DFT results

Within MACE-MPA-0 (machine-learned potential), Sr2TiNbO6 (P4/mmm) (remark: without LO-TO splitting) is found to have a highest zone-center phonon of 643 cm-1.
bismoclite (BiOCl) (ε = +4.5% along [110], all other strain components zero) was studied in MACE-MPA-0+D3(BJ) (machine-learned potential) (remark: without LO-TO splitting), where its highest zone-center phonon equals 452 cm-1.
Within SevenNet-0 (machine-learned potential), Cu2GaScO4 (P-3m1) (remark: without LO-TO splitting) is found to have a highest zone-center phonon of 702 cm-1.
SnSi2GeO8 (C2) (ε = +3.6% along [010], all other strain components zero) was studied in DFT-PBEsol (remark: without LO-TO splitting), where its highest zone-center phonon equals 1073 cm-1.
Within PET-OMAD-S (machine-learned potential), Ti2NbVSi4 (Pmmm) (remark: without LO-TO splitting) is found to have a highest zone-center phonon of 413 cm-1.
Within PET-OMat-S (machine-learned potential), PbZrO3 (Amm2) (+1.5% uniaxial strain along [010], other dimensions held) (remark: without LO-TO splitting) is found to have a highest zone-center phonon of 514 cm-1.
ScAl5N6 (C2/m) was studied in PET-OMat-S+D3(BJ) (machine-learned potential) (remark: without LO-TO splitting), where its highest zone-center phonon equals 763 cm-1.
Within DFT-PBE, Zn2SeTe (P3m1) (remark: without LO-TO splitting) is found to have a highest zone-center phonon of 197 cm-1.
Within SevenNet-l3i5 (machine-learned potential), InGaN2 (P3m1) (+2% biaxial strain in the (0001) plane) (remark: without LO-TO splitting) is found to have a highest zone-center phonon of 599 cm-1.
Within DFT-PBE, NiCu3 (Pm-3m) (remark: without LO-TO splitting) is found to have a highest zone-center phonon of 252 cm-1.
CuAu-ordered InGaSb2 (+2.4% [100] uniaxial strain) was studied in MACE-MPA-0 (machine-learned potential) (remark: without LO-TO splitting), where its highest zone-center phonon equals 191 cm-1.
Within GFN1-xTB (tight binding), Al5PAs4 (I-4) (remark: without LO-TO splitting) is found to have a highest zone-center phonon of 400 cm-1.
Within PET-OMat-S (machine-learned potential), C11b NbSi2 (I4/mmm) (under biaxial strain of +0.5% in the (001) plane) (remark: without LO-TO splitting) is found to have a highest zone-center phonon of 328 cm-1.
In8P3As5 (R3m) was studied in GFN1-xTB (tight binding) (remark: without LO-TO splitting), where its highest zone-center phonon equals 348 cm-1.
AuIn (P4/mmm) (+1% [001] uniaxial strain) was studied in revPBE+D3(BJ) (remark: without LO-TO splitting), where its highest zone-center phonon equals 109 cm-1.
In the lab, HgS (F-43m) shows a highest zone-centre phonon of 177 cm⁻¹ (film, optical spectra). metacinnabar (HgS) was studied in DFT (r2SCAN) (remark: without LO-TO splitting), where its highest zone-center phonon equals 156 cm-1.
CdZn2O3 (Imm2) (-1.5% biaxial strain in the (001) plane) was studied in PET-MAD-S 1.6 (machine-learned potential) (remark: without LO-TO splitting), where its highest zone-center phonon equals 548 cm-1.
GaIn2PAs2 (P3m1) was studied in PET-OMAD-S (machine-learned potential) (remark: without LO-TO splitting), where its highest zone-center phonon equals 336 cm-1.
Within MACE-MPA-0+D3(BJ) (machine-learned potential), AgLiCl2 (R-3m) (remark: without LO-TO splitting) is found to have a highest zone-center phonon of 291 cm-1.
La2YAlO6 (P3m1) was studied in MACE-MPA-0+D3(BJ) (machine-learned potential) (remark: without LO-TO splitting), where its highest zone-center phonon equals 642 cm-1.
Within DFT-PBEsol, InGaZnO4 (R3m) (under biaxial strain of +1.2% in the (0001) plane) (remark: without LO-TO splitting) is found to have a highest zone-center phonon of 624 cm-1.
CaCd2Sb2 (P-3m1) was studied in DFT-PBEsol (remark: without LO-TO splitting), where its highest zone-center phonon equals 173 cm-1.
Within SevenNet-0 (machine-learned potential), BaSnO2F2 (R3m) (remark: without LO-TO splitting) is found to have a highest zone-center phonon of 610 cm-1.
Within PBE+D3(BJ), B2NP (Cmm2) (remark: without LO-TO splitting) is found to have a highest zone-center phonon of 1245 cm-1.